Within r2SCAN+U fit to orders, orthorhombic FeMnO₄Si (#36) (transition: Curie) is found to have a Curie temperature TC in the mean-field approximation (energy-mapping method) of 89 K and a θCW (fit to energies of magnetic configurations) of -41 K.
orthorhombic ClO₃PbV (#62) was studied in r2SCAN+rVV10, where its magnetic moment equals 0.00 μB/atom.
Within r2SCAN meta-GGA, tetragonal GeMn₂O₆ (#136) is found to have an enthalpy of formation of -1.94 eV atom⁻¹.
Within DFT (PBE), Sc2Ta3C5 (R-3m) is found to have a bulk modulus of 249 GPa.
Within HSE06 hybrid DFT, K2PdCl4 (I4/mmm) is found to have a computed Eg (direct) of 3.24 eV. When K2PdCl4 (P4/mmm) is measured, the optical gap is 1.83 eV (single crystal, 8 K, optical absorption).
hexagonal Mn₂NiS₃ (#193) was studied in r2SCAN+rVV10, where its computed VBM–CBM gap equals 0.62 eV.
Within DFT (PBE), C15 HfW2 (Fd-3m) is found to have a shear elastic modulus of 95 GPa and a modulus of elasticity in tension of 249 GPa.
Lu3Co2Ir5B2 (Cm) was studied in r2SCAN meta-GGA, where its enthalpy of formation equals -0.70 eV atom⁻¹.
Within the RPA on the volume (on PBEsol's orbitals), Na2ZnS2 (I-42d) is found to have a V_RPA of 20.24 A^3/atom.
Within r2SCAN meta-GGA, W7Os3B2C6 (P-6m2) (no spin) is found to have a mean atomic volume of 10.9 A^3/atom.
Within r2SCAN+U, rhombohedral FeIK₂O₆ (#166) is found to have a density of 4.61 g/cc and a formation energy ΔEcp relative to the most competing phases of 40 meV atom⁻¹.
Within r2SCAN meta-GGA, orthorhombic BCoW (#62) is found to have a mean atomic volume of 10.1 A^3/atom. Experimentally, BCoW (Pnma) has a volume of 10.20 Å³/atom (diffraction).
Within PBE0, monoclinic HO₂Y (#11) is found to have a mean atomic volume of 11.0 A^3/atom.
tetragonal PdSb₄U₂ (#115) was studied in r2SCAN+rVV10, where its enthalpy of formation equals -0.60 eV atom⁻¹.
tetragonal B₂Be₂Ta (#139) was studied in r2SCAN meta-GGA, where its magnetic moment equals 0.00 μB/atom.
Within PBE+U, triclinic MnNbO₆Pb₂ (#1) is found to have a mean atomic volume of 13.4 A^3/atom.
trigonal Br₆MnTc (#162) was studied in r2SCAN+U, where its enthalpy of formation equals -0.84 eV atom⁻¹.
Within r2SCAN meta-GGA, tetragonal Si₆W₂Zr (#139) (non-spin-polarized) is found to have a density of 8.07 g/cc, an E_coh per atom of 5.84 eV atom⁻¹ and a N(EF) of 0.20 per eV per atom.
hexagonal AgCsTe (#194) was studied in r2SCAN meta-GGA, where its enthalpy of formation equals -0.79 eV atom⁻¹.
monoclinic AuHg₂Pb₂Rb₃ (#12) was studied in HSE06 hybrid DFT, where its computed VBM–CBM gap equals 0.32 eV.
KMn2AsS (I4mm) was studied in r2SCAN meta-GGA, where its mean atomic volume equals 22.9 A^3/atom.
Within r2SCAN meta-GGA, tetragonal AlLi₄PbPt₂ (#122) is found to have an enthalpy of formation of -0.63 eV atom⁻¹.
Within r2SCAN meta-GGA, LiMgPdSn-type AlCoCrFe is found to have a density of 6.80 g/cc, a formation energy ΔEcp relative to the most competing phases of 173 meV atom⁻¹, an E_coh per atom of 4.22 eV atom⁻¹ and a N(EF) of 0.15 per eV per atom.
tetragonal AsCdP (#95) was studied in r2SCAN+rVV10, where its density equals 5.15 g/cc, its formation energy ΔEcp relative to the most competing phases equals 7 meV atom⁻¹ and its E_coh per atom equals 2.79 eV atom⁻¹.